Simulation summary

PBE gives NbAlC₂ [P4/mmm] a volume of 10.6 Å³ per atom.
PET-MAD-S 1.6 (machine-learned potential) gives WRe3S4Te4 [R3m] a formation energy of -0.49 eV per atom.
PBEsol predicts that ZrFe₆Ge₆ [P6/mmm] (+2.4% biaxial strain parallel to (112̄0)) has a density of states within about 0.4 eV of the Fermi level of 0.958 states/eV per atom, a spin polarisation near the Fermi level of -30.64 %, a largest spin moment on one atom of 1.605 μB, an energy relative to the unstrained cell of 14.41 meV/atom and a mean in-plane stress, positive in tension of 6.679 GPa. When unstrained ZrFe6Ge6 (P6/mmm) is measured, the ordered moment is 1.96 μB (for Fe, 2 K, powder neutron diffraction).
r2SCAN predicts that ordered In₀.₈Ga₀.₂P [Imm2] ([001] axis strained uniaxially by -1.2%) has a longest distance from P to its first shell of neighbours of 2.555 Å and a mean transverse strain of 0.417 %.
PET-OMAD-S (machine-learned potential) gives Ta₂ZnSn [Pmmm] ((001) plane strained biaxially by +1.6%, remaining dimensions unchanged) an energy relative to the unstrained cell of 10.25 meV/atom and a mean in-plane stress, positive in tension of 5.730 GPa.
PBEsol gives PbSrHf₂O₆ [P4/mmm] (remark: doubtful) a hole mass (harmonic mean over directions) of 0.532 m_e.
revPBE predicts that Li₂SO₄ (lithium sulphate) [Cmcm] has a calculated smallest direct gap of 6.832 eV.
optB88-vdW predicts that ordered W₀.₅Mo₀.₅Se₂ [Pmma] has a calculated band gap of 0.92 eV. In the lab, W0.5Mo0.5Se2 (monolayer, P63/mmc) shows an optical gap of 1.65 eV (monolayer, 12 K, photoluminescence).
PET-OMAD-S (machine-learned potential) predicts that Mg₂GeSiN₄ [Pc] ([100] axis strained uniaxially by +2%) has a volume of 11.4 Å³ per atom.
HSE06@PBE predicts that Cd₄ZnSeS₄ [Cm] (uniaxially strained by +2.4% along [010], zero transverse strain) has a calculated smallest direct gap of 1.944 eV.
PBEsol gives RuIr [P4/mmm] a density of states within about 0.2 eV of the Fermi level of 0.884 states/eV per atom and a mean Fermi velocity of 6.942 10⁵ m/s.
PBE+D3(BJ) gives PbZnTe2 [P-6m2] (at 1 GPa) a lattice constant a of 4.282 Å, a lattice constant c of 17.38 Å, a density of 6.351 g/cm³, a mean distance to the nearest neighbour of 2.780 Å, a shortest distance from Zn to its first shell of neighbours of 2.559 Å and a longest distance from Zn to its first shell of neighbours of 2.559 Å.
PBEsol gives Y₃Si₂F [P4̄m2] a density of states within about 0.2 eV of the Fermi level of 0.774 states/eV per atom.
LDA predicts that ordered WSe₀.₅Te₁.₅ [P3̄m1] (remark: doubtful) has an electron effective mass of 0.55 electron masses.
PBE gives Tb₅Fe₆Pb₁₈ [F4̄3m] a formation energy of 0.01 eV per atom.
PBE predicts that Sr2TiPbO6 [P4/mmm] (on the lattice of Ba2TiPbO6) has a mean distance to the nearest neighbour of 2.190 Å and a mean distance from the Sr site to its 12 nearest neighbours of 2.962 Å.